At the PET-OMAD-S (machine-learned potential) level, AgCu8 in #139 (under biaxial strain of +2.4% in the (001) plane) shows an energy relative to the unstrained cell of 3.221 meV/atom and a mean in-plane stress, positive in tension of 1.596 GPa.
According to HSE06, Ti6Zn4AlCd in #12 (remark: doubtful) has an energy of mixing from Ti3Zn2Cd and Ti3Zn2Al in the Cmmm structure of -37.40 meV/atom.
According to PET-OMAD-S (machine-learned potential), TaCuGa2 in #123 has an energy of formation of -0.21 eV/atom.
At the HSE06 level, Y2W2O9 in #2 shows a calculated smallest direct gap of 4.435 eV.
At the HSE06 level, W3Fe in #225 (remark: not the ground state) shows a net moment of 0.58 μB/atom.
At the MN12-SX level, SrPbCu2Sb2 in #164 shows a calculated band gap of 0.00 eV.
According to LDA, AgCdAlSe3 in #8 (remark: doubtful: it includes the strain energy of another functional's geometry) has an energy of formation of -0.52 eV/atom.
According to HSE06, HfPdZn2 in #216 has a calculated band gap of 0.00 eV.
At the HISS level, ordered In0.75Ga0.25Se in #160 (under biaxial strain of +3% in the (0001) plane) shows a calculated smallest direct gap of 0.817 eV.
At the HSE06 level, ScAl2N3 in P-6m2 (-1.5% uniaxial strain along [1-100]) shows a calculated band gap of 3.70 eV.
According to PBE0, SiO2 in #5 (uniaxially strained by +1.5% along [100], zero transverse strain) has a calculated band gap of 8.26 eV. As measured, unstrained SiO2 (hexagonal, P3121) has a band gap of 8.9 eV (direct).
At the r2SCAN level, ordered Ga0.5Al0.5P0.5Sb0.5 in #115 (pressure: 3 GPa) shows a change in volume of -3.936 %.
According to MS0, Na2LiOCl in #123 has a volume of 15.2 Å³/atom.
According to r2SCAN0, LiBaScP2 in #119 has a calculated smallest direct gap of 2.548 eV.
At the HSE06 level, BaRa3F8 in #221 shows a calculated band gap of 7.99 eV.
At the HISS level, CaAl2La in #225 (remark: without LO-TO splitting) shows a top optical phonon of 228 cm-1.
According to PBEsol, BaAlGaTe4 in P-42m has a longitudinal speed of sound in a polycrystal of 2.892 km/s, a transverse speed of sound in a polycrystal of 1.647 km/s and an elastic Debye temperature of 168.7 K.
According to HSE06, Sc3GaSe4Te2 in C2 (remark: doubtful: it includes the strain energy of another functional's geometry) has an energy of formation of -1.36 eV/atom.
According to PET-MAD-S 1.6 (machine-learned potential), Ca3GeN3 in R-3 has an energy of formation of -1.02 eV/atom.
At the PBEsol level, IrAsTe in #31 (under biaxial strain of -1% in the (100) plane) shows a lowest optical phonon at the zone centre (negative if imaginary) of 96.05 cm⁻¹.
According to r2SCAN, Cd3SSeTe in #44 has a lowest optical phonon at the zone centre (negative if imaginary) of 35.48 cm⁻¹.
At the PBEsol level, BaTe in #194 (pressure: 1.5 GPa) shows a volume of 40.5 Å³/atom. In experiments on BaTe (Fm-3m) at ambient pressure, the volume is 42.62 Å³/atom (diffraction).
At the r2SCAN+D3(BJ)-ATM level, CsAgPtF6 in P312 (remark: doubtful) shows a mean electron mass of 3.64 m_e.
According to r2SCAN, Mg2Bi3As in C2 has an energy of formation of -0.18 eV/atom.
According to r2SCANh, Cu2GeS2Te in Imm2 (at 12 GPa) has a calculated smallest direct gap of 1.527 eV.
At the BEEF-vdW level, ordered TeOI3.5Br0.5 in #1 shows a volume of 44.9 Å³/atom.
At the LDA (VWN) level, AuF2 in #64 shows a density of states within about 0.2 eV of the Fermi level of 0.485 states/eV per atom.
According to vdW-DF-cx, BaLaTe2 in #166 (ε_biax = +2% in the (0001) plane, all other strains zero) has a density of states within about 0.2 eV of the Fermi level of 0.523 states/eV per atom, a mean Fermi velocity of 5.052 10⁵ m/s, an energy relative to the unstrained cell of 9.157 meV/atom and a mean in-plane stress, positive in tension of 1.871 GPa.
At the r2SCANh level, rock-salt MgTe shows a calculated band gap of 1.40 eV. As measured, MgTe (phase not stated) has a band gap of 3.49 eV.
At the HSE06 level, CdAc2O4 in #139 shows a lowest optical phonon at the zone centre (negative if imaginary) of -128.9 cm⁻¹.
According to LDA, BaMg3Se4 in #194 has an energy of formation of -1.41 eV/atom.
At the HSE06 level, MgLaCu2Zn2 in #164 (in the MgLaAu2Zn2 lattice) (remark: without LO-TO splitting) shows a top optical phonon of 199 cm-1.